DFT results

rhombohedral CsAgBr2 (R-3m, rhombohedral) / PET-OMAD-S (machine-learned potential) / volume: 31.8 A^3/atom; vs expt.: CsAgBr2 (Cmcm): volume 33.86 Å³/atom (diffraction)
MgZnSeS (I41md) / DFT-PBEsol / volume: 18.0 A^3/atom
tetragonal NbNi2Si2 (I4/mmm, tetragonal) / MACE-MPA-0 (machine-learned potential) / volume: 12.9 A^3/atom
orthorhombic BaPb3Te4 (Cmmm, orthorhombic) / DFT-PBEsol / volume: 35.6 A^3/atom
orthorhombic PdAg5 (Cmmm, orthorhombic) / EAM (force field) / volume: 16.6 A^3/atom
orthorhombic Hf2MoN3 (Immm, orthorhombic) / SG4 / volume: 10.8 A^3/atom
NaAcPb2S4 (I4/mmm) / MACE-MPA-0 (machine-learned potential) / volume: 27.0 A^3/atom
BeGeSb2 (I-42d) / DFT-r2SCAN / volume: 25.4 A^3/atom